Formula	Space group	System	Functional	Remark	Result	lab value
C$_4$SiSn$_3$	P$\bar{4}$3m	+1.2% biaxial strain in the (001) plane	DFT-PBE	-	lowest optical-branch frequency at the BZ center (negative for an imaginary mode) 137.4 cm-1; orientationally averaged electronic relative permittivity ε$_r$,∞ 9.664; static refractive index n(0) averaged over directions 3.109	-
BaO$_6$PbSrTi	F$\bar{4}$3m	-	DFT-r2SCAN	-	calculated electronic band gap 2.09 eV	-
zinc-blende GeSi	-	-	DFT-PBE	-	structural energy difference relative to the I$\bar{4}$m2 form -295.8 meV atom⁻¹	-
HfO$_4$Zr	Pc	-	HSE06@PBE	-	calculated electronic band gap 5.70 eV	-
GaSb	-	+3% uniaxial strain along [111], other dimensions held	rev-vdW-DF2	without LO-TO splitting	highest Γ-point phonon frequency 197 cm-1	GaSb (F-43m): highest zone-centre phonon 226 cm⁻¹ (by Raman scattering, on a bulk sample)
AgPdAl2	Fm-3m	-	DFT-PBE	-	bulk modulus B$_0$ 127 GPa	-
MoO$_6$W	Pm	+2% biaxial strain in the (001) plane	PBE0@PBE	-	calculated minimum direct band gap 4.884 eV	-
TaMoSe4	P-6m2	-	vdW-DF-cx	-	V/N 20.7 Å³/atom	-
CoFe	R-3m	-	EAM (force field)	-	V/N 11.3 Å³/atom	CoFe (Pm-3m): volume 11.66 Å³/atom (diffraction)
O$_2$Si	Fd$\bar{3}$m	+1% biaxial strain in the (111) plane, other dimensions held	PET-OMAD-S+D3(BJ) (machine-learned potential)	-	lowest optical-branch frequency at the BZ center (negative for an imaginary mode) -47.24 cm-1	-
Ge3Si3N8	Pm	+1.2% biaxial strain in the (100) plane	HSE06@PBE	-	calculated minimum direct band gap 4.395 eV	-
Al$_6$Ga	C2/m	-	DFT-PBEsol	-	E$_{form}$ 0.00 eV per atom	-